Calculated properties

ZnTeMoO6, sheet, on the lattice of CdTeMoO6
functional: r²SCAN
mean distance to the nearest neighbour: 1.858 Å
height between the outermost atoms: 7.473 Å
mean distance from the Zn site to its 4 nearest neighbours: 2.113 Å

ordered Ta₀.₅Nb₀.₅P (Imm2, No. 44), +0.5% isotropic strain within the (010) plane
functional: GGA-PBEsol
energy relative to the unstrained cell: 0.864 meV/atom
mean in-plane stress, positive in tension: 1.748 GPa

Pb5HgS3Te3 (P3m1)
functional: MS2
remark: doubtful: the gap is so narrow that the bands may be inverted
electron effective mass: 0.15 m_e

NaPd₂O₃ (R-3m, No. 166)
functional: MACE-MPA-0 (machine-learned potential)
remark: without LO-TO splitting
highest zone-center phonon: 470 cm-1

tin(IV) selenide (P4₂/mnm, No. 136)
functional: PET-OMAD-S+D3(BJ) (machine-learned potential)
remark: without LO-TO splitting
highest zone-center phonon: 214 cm-1

Ru₅Cu₂Al₇ (P4/mmm, No. 123), (001) biaxial strain, ε_∥ = +2.4%, ε_⊥ = 0
functional: GGA-PBEsol
remark: doubtful: the average over energy may be far from the value at the Fermi level itself, and can even change the other way
density of states within about 0.4 eV of the Fermi level: 0.498 states/eV per atom

MgCdGa₄O₈ (F-43m, No. 216)
functional: rSCAN
remark: doubtful
hole mass (harmonic mean over directions): 1.095 m_e

ScGeSbTe₄ (Cmme, No. 67), -0.8% isotropic strain within the (001) plane
functional: GGA-PBE
lattice constant a: 8.395 Å
lattice constant b: 11.74 Å
lattice constant c: 8.643 Å
density: 5.848 g/cm³
mean distance to the nearest neighbour: 2.954 Å
shortest distance from Sc to its first shell of neighbours: 2.934 Å

cobalt(II) chloride, 2D sheet, uniaxial Δa/a_0 = +1.5% at fixed transverse dimensions, with a the shortest lattice vector
functional: HSE03
magnetic moment: 1.0 μB/atom

V2Se5 (I4/mmm), at 2 GPa
functional: r²SCAN
lattice constant a: 6.415 Å
lattice constant c: 11.13 Å
density: 3.602 g/cm³
mean distance to the nearest neighbour: 2.289 Å
shortest distance from V to its first shell of neighbours: 2.229 Å
longest distance from V to its first shell of neighbours: 2.335 Å

Zr2HF (P-4m2), at 6 GPa
functional: MACE-MPA-0 (machine-learned potential)
volume: 14 Å³/atom

LaPd₂As₂ (I4/mmm, No. 139), +4.5% isotropic strain within the (001) plane
functional: AM05
density of states within about 0.2 eV of the Fermi level: 0.339 states/eV per atom

tetragonal perovskite SZO, under uniaxial strain of -3% in the [110] direction
functional: PBE0@PBE
calculated smallest direct gap: 6.204 eV

magnesium germanium nitride (R3m, No. 160), +1.5% isotropic strain within the (0001) plane
functional: MACE-MPA-0 (machine-learned potential)
energy relative to the unstrained cell: 5.040 meV/atom
mean in-plane stress, positive in tension: 4.192 GPa

A-type lutetia
functional: SevenNet-l3i5+D3(BJ) (machine-learned potential)
volume: 12 Å³/atom
experiment: Lu2O3 (I213): volume 14.02 Å³/atom (diffraction)

MnFeC₂O₆ (R-3, No. 148)
functional: AM05+U
largest spin moment on one atom: 4.668 μB

BaSrZr2O6 (Amm2)
functional: GGA-PBE
volume: 15 Å³/atom

Cs₂HgBiF₆ (Fm-3m, No. 225), under an applied pressure of 2 GPa
functional: GGA-PBEsol
lattice constant a: 9.417 Å
density: 6.279 g/cm³
mean distance to the nearest neighbour: 2.474 Å
shortest distance from Cs to its first shell of neighbours: 3.332 Å
longest distance from Cs to its first shell of neighbours: 3.332 Å
change in volume: -4.664 %

PrBi₂O₄I (P4/mmm, No. 123), under uniaxial strain of +0.5% in the [100] direction
functional: SevenNet-l3i5 (machine-learned potential)
volume: 20 Å³/atom
experiment: unstrained PrBi2O4I (P4/mmm): volume 18.94 Å³/atom (diffraction)

GaSbSeTe2, sheet
functional: GGA-PBE
remark: without LO-TO splitting
highest zone-center phonon: 195 cm-1

K₂Pb₂Cr₂O₇ (P-3, No. 147)
functional: r²SCAN
largest spin moment on one atom: 1.790 μB

Heusler MnPd₂Sb
functional: GGA-PBEsol
density of states within about 0.4 eV of the Fermi level: 0.449 states/eV per atom
spin polarisation near the Fermi level: -9.91 %
largest spin moment on one atom: 4.046 μB
experiment: ordered moment 4.4 μB (for Mn, magnetic and neutron diffraction study)

WRe (R-3m, No. 166), under an applied pressure of 16 GPa
functional: SCAN
remark: doubtful: it includes the strain energy of another functional's geometry
enthalpy relative to the CsCl type structure: 228.8 meV/atom

Ge₂Si₉C (P3m1, No. 156)
functional: GFN1-xTB (tight binding)
remark: without LO-TO splitting
highest zone-center phonon: 664 cm-1

magnesium orthotitanate (P-3m1, No. 164)
functional: GGA-PBEsol
density: 3.361 g/cm³
mean distance to the nearest neighbour: 1.885 Å
lattice constant a: 6.003 Å
lattice constant c: 5.079 Å
mean distance from the Ti site to its 4 nearest neighbours: 1.821 Å
experiment: Mg2TiO4 (Fd-3m): density 3.52 g/cm³ (single crystal, synthetic octahedral crystals, specific gravity)

L10 FePt (P4/mmm)
functional: AM05
remark: doubtful: it includes the strain energy of another functional's geometry
energy relative to the CsCl type structure: -195.3 meV/atom

Sc5AlN6 (C2/m)
functional: GGA-PBEsol
remark: without LO-TO splitting
highest zone-center phonon: 685 cm-1

tantalum diselenide, 2D sheet, uniaxial Δa/a_0 = +3% at fixed transverse dimensions, with a the shortest lattice vector
functional: GGA-PBEsol
mean distance to the nearest neighbour: 2.583 Å
height between the outermost atoms: 3.304 Å
shortest distance from Se to its first shell of neighbours: 2.583 Å
longest distance from Se to its first shell of neighbours: 2.604 Å

Tl₂InBr₃ (Cmmm, No. 65)
functional: PET-MAD-S 1.6 (machine-learned potential)
lowest optical phonon at the zone centre (negative if imaginary): -25.35 cm⁻¹

Ti₃NbIrCu₅ (Amm2, No. 38), under an applied pressure of 8 GPa
functional: LDA
density of states within about 0.2 eV of the Fermi level: 0.570 states/eV per atom

rutile stannic oxide
functional: GGA-PBE
volume: 13 Å³/atom
experiment: volume 11.92 Å³/atom (diffraction)

LuYOsMg (F-43m, No. 216)
functional: GGA-PBEsol
elastic constant C44: 32.70 GPa
Poisson's ratio (Hill average): 0.353
longitudinal speed of sound in a polycrystal: 3.784 km/s
transverse speed of sound in a polycrystal: 1.805 km/s
elastic Debye temperature: 220.2 K